1. FeCuGe (space group P4/nmm): DFT (r2SCAN) volume 13.3 Å³/atom
2. ScNi2 (space group Fd-3m): DFT (r2SCAN) volume 13.4 Å³/atom; vs experimental value: volume 13.84 Å³/atom (diffraction)
3. NaSr2YSe4 (space group P2/m): r2SCAN+rVV10 volume 27.5 Å³/atom
4. Hf4Ru2In5 (space group P2/m): DFT (r2SCAN) volume 20.9 Å³/atom
5. CuWO4 (space group P-1): r2SCAN+U volume 12.2 Å³/atom; vs experimental value: volume 11.02 Å³/atom (diffraction)
6. TlGeBr3 (space group Pnma): r2SCAN+rVV10 volume 29.7 Å³/atom
7. Mg2TaCo5B2 (space group P4/mbm): DFT (r2SCAN) volume 11.1 Å³/atom
8. La6Co13Pb (space group I4/mcm): DFT (r2SCAN) volume 19.1 Å³/atom
9. H10B2N2 (hydrazine bisborane) (space group Pc): r2SCAN+rVV10 volume 7.2 Å³/atom
10. NiRhS4 (space group P21/c): DFT (r2SCAN) volume 15.4 Å³/atom
11. LaNi2GaSi (space group P4/nmm): DFT (r2SCAN) volume 16.7 Å³/atom
12. orthorhombic holmium manganite: r2SCAN+U volume 11.2 Å³/atom; vs experimental value: HoMnO3 (P63cm): volume 12.43 Å³/atom (diffraction)